Calculated properties

## zinc selenide(110) slab, 6.0 Å thick layer
HSE06@PBE results
electron affinity: 3.44 eV
measured: electron affinity = 4.12 eV ((110) face, photoemission ionisation energy minus band gap)

## molybdenum trioxide-II, 2D sheet, 2 monolayers
LDA results
electron affinity: 7.09 eV
measured: MoO3 (Pnma): electron affinity = 6.4 eV

## Mg2Ge3O8, film with its surfaces parallel to the (100) planes, thickness ≈ 10 Å, indices referred to the ordered cell, Zn substituted for the outermost Mg
PBEsol results
electron affinity: 3.74 eV

## scheelite-type sodium perrhenate(001) slab, 11.5 Å thick layer
PBEsol results
electron affinity: 4.56 eV

## α-germanium telluride(11-20) slab, 12.5 Å thick layer
PBE results
electron affinity: 4.05 eV
measured: GeTe (R3m): electron affinity = 4.2 eV (2e+20 carriers per cm³, from Al-Al2O3-GeTe junction, tunnelling)

## carbon, O_C defect in a sheet, 1 out of 32
r2SCAN+D3(BJ) results
electron affinity: 3.49 eV

## Zn2PI (R3m, rhombohedral), 2D sheet, 3 monolayers
HSE06+D3(BJ) results
remark: doubtful
electron affinity: 2.62 eV

## low cristobalite (silica), (001) surface, 5.3 Å thick layer
PBE results
electron affinity: 4.73 eV
measured: SiO2 (amorphous): electron affinity = 0.9 eV (298 K)

## Sn3GeO4 (P21, monoclinic), 2D sheet, 2 monolayers
PBE0@PBE results
remark: doubtful
electron affinity: 2.37 eV

## In3GaSe3S (Pm, monoclinic), 2D sheet, 2 monolayers
PBE+D3(BJ) results
remark: doubtful
electron affinity: 4.33 eV

## zirconium titanate(100) slab (Pmma, orthorhombic), 3.9 Å thick layer
r2SCAN+rVV10 results
electron affinity: 4.09 eV

## beta-Si3N4 (P63/m), (0001) surface, 4.4 Å film
LDA results
electron affinity: 4.91 eV
measured: Si3N4 (amorphous): electron affinity = 2.1 eV